Calculated properties

Crystal, Space group, Case, measured, Functional, V/N [Å^3/atom]
alpha-quartz SiO2, P3221, -, volume 12.58 Å³/atom (diffraction), PET-MAD-S 1.6 (machine-learned potential), 12.6
alpha-quartz-type beryllium fluoride, -, -, "volume 11.21 Å³/atom (100 K, diffraction)", PET-OMat-S (machine-learned potential), 11.9
W4S7Se, "Cm, #8", -, -, MACE-MPA-0+D3(BJ) (machine-learned potential), 18.2
VSn2S6, P-3m1, -1% uniaxial strain along [11-20], -, PBE+D3(BJ), 20.5
Cu6SbAsSe8, "Amm2, #38", -, -, PET-OMat-S (machine-learned potential), 22.7
InGaAl2N4, "I-4, #82", at 10 GPa, -, PBE+D3, 11.4
Y2Mn11Co6C3, "R-3m, #166", -, -, PBE, 11.9
Sc8AlInN10, "P2/m, #10", +1.5% biaxial strain in the (001) plane, -, PET-MAD-S 1.6 (machine-learned potential), 11.4